According to LDA, monoclinic CsBaInTe3 [C2/m] has a calculated minimum direct energy gap of 0.67 eV.
At the r2SCAN level, Na3AsS4 [P-421c] shows a ΔE_f of -0.93 eV atom⁻¹.
At the VASP (PBEsol) level, GaAs (dopant: Be, doping density: 10^18.5/cm³, growth: 520 °C at anion share 0.6) (remark: an upper limit) shows a log₁₀(compensating charge density/cm⁻³) of 12.
According to r2SCAN, orthorhombic BaBr2 [Pbca] has a volume per atom of 39.0 Å^3/atom. When BaBr2 (Pnma) is measured, the volume is 33.90 Å³/atom (diffraction).
At the r2SCAN level, cubic ScHfCo2 [Fm-3m] shows a mean surface energy of the equilibrium morphology of 2.20 J m-2, a flatness of the Wulff construction of 1, an elongation of the Wulff polyhedron of 1, a Wulff crystal sphericity of 0.95 and a formation energy at a particle size of 5 nm of -0.110 eV atom⁻¹.
At the PBEsol level, tetragonal Cs2YbI2Br2 [I4/mmm] shows a Hubbard-I f-to-conduction-band excitation energy of 2.5 eV.
At the r2SCAN level, orthorhombic Al2O2Te [Cmmm] shows a magnetic moment per atom of 0.00 μ_B/atom.
According to r2SCAN, hexagonal Ba2SrH6 [P-62m] has a calculated band gap of 3.74 eV.
At the VASP (PBEsol) level, CuAlO2 grown at 880 °C (anion share 0.6, Cu share 1) with Mg at a doping level of 10^16.6 cm⁻³ (remark: in holes, at the solubility limit) shows a log10 of the maximum achievable doping in cm⁻³ of 20.64.
At the r2SCAN+rVV10 level, TlPO3 [P21] shows a magnetic moment per atom of 0.00 μ_B/atom.
According to PBEsol, orthorhombic Ni2P [Pnma] has a volume per atom of 10.8 Å^3/atom. Experiment gives Ni2P (P-62m) a volume of 11.17 Å³/atom (diffraction).
At the r2SCAN+rVV10 level, monoclinic Na3ErCl6 [P21/c] shows a volume per atom of 23.9 Å^3/atom. As measured, Na3ErCl6 (P21/c) has a volume of 25.21 Å³/atom (diffraction).